First-principles data

| Compound | Symmetry | Case | experimental value | Theory | Remark | Result |
|---|---|---|---|---|---|---|
| B2 IrAl | #221 | - | - | DFT-PBE | - | bulk modulus 230 GPa |
| GaBNP | P3m1 | +3% biaxial strain in the (0001) plane | - | DFT-r2SCAN | - | hole mass (harmonic mean over directions) 0.377 m_e; energy relative to the unstrained cell 26.89 meV/atom; mean in-plane stress, positive in tension 11.44 GPa |
| Ti2MoCN2 | #107 | - | - | r²SCAN+SOC | doubtful: it includes the strain energy of another functional's geometry | energy of formation -1.14 eV per atom |
| rock salt NaBr | - | - | bulk modulus 19.9 GPa (rocksalt, 293 K) | DFT-PBE | - | bulk modulus 20 GPa |
| Ge3Sn | #115 | - | - | DFT-PBEsol | - | elastic constant C44 45.71 GPa; Poisson's ratio (Hill average) 0.241; Vickers hardness (empirical estimate) 5.554 GPa; longitudinal speed of sound in a polycrystal 4.450 km/s; transverse speed of sound in a polycrystal 2.599 km/s; elastic Debye temperature 290.9 K |
| MgZnTe2 (magnesium zinc telluride) | #115 | under biaxial strain of -1.5% in the (001) plane | - | DFT-PBEsol | - | strain normal to the (001) plane 1.733 % |
| tetragonal LaC2 | I4/mmm | - | volume 16.95 Å³/atom (diffraction) | DFT-PBEsol | - | volume 16.5 Å³ per atom |
| TiS | P-6m2 | - | - | revTPSS | - | mean Fermi velocity 2.399 10⁵ m/s |